{"compound": "TiIrCuAl", "space_group": "F-43m", "system": "(110) surface, 8.5 Å film", "method": "DFT-HSE06", "calculated band gap [eV]": 0.00}
{"compound": "ScIrGa", "space_group": "No. 62", "method": "r²SCAN+rVV10", "density of states within about 0.4 eV of the Fermi level [states/eV per atom]": 0.502}
{"compound": "ScBiSe3", "space_group": "No. 11", "system": "(010)-oriented surface, film 5.9 angstroms in thickness", "method": "DFT-HSE06", "electron affinity [eV]": 4.05}
{"compound": "CdO", "space_group": "P63mc", "system": "neutral O vacancy (site 2 of 2), 32-atom cell", "method": "DFT-HSE06", "calculated widest gap near the Fermi level [eV]": 1.024, "calculated gap between filled and empty levels [eV]": 1.024, "expt.": "undoped CdO (Fm-3m): band gap = 0.84 eV (100 K, thermoreflectance)"}
{"compound": "MgAg2GeTe4", "space_group": "No. 121", "system": "(100)-oriented surface, film 15.8 angstroms in thickness", "method": "DFT-HSE06", "calculated band gap [eV]": 0.79}
{"compound": "AgCu2MnSe4", "space_group": "No. 121", "system": "S replacing Se (SSe), with 6.25% sulfur", "method": "DFT-PBEsol", "lattice constant a [Å]": 5.591, "lattice constant c [Å]": 10.68, "mean distance from the doped site to its 4 nearest neighbours [Å]": 2.266, "change in volume per atom [%]": -0.971}
{"compound": "CuAu-type NiPt", "method": "vdW-DF-cx", "density of states within about 0.4 eV of the Fermi level [states/eV per atom]": 1.554, "spin polarisation near the Fermi level [%]": -32.05, "largest spin moment on one atom [μB]": 0.694, "expt.": "Ni0.5Pt0.5 (alloy, Fm-3m): ordered moment = 0.28 μB (for Ni, magnetic diffuse neutron scattering)"}
{"compound": "In3Al5N6P2", "space_group": "No. 156", "method": "rev-vdW-DF2", "density of states within about 0.4 eV of the Fermi level [states/eV per atom]": 0.064}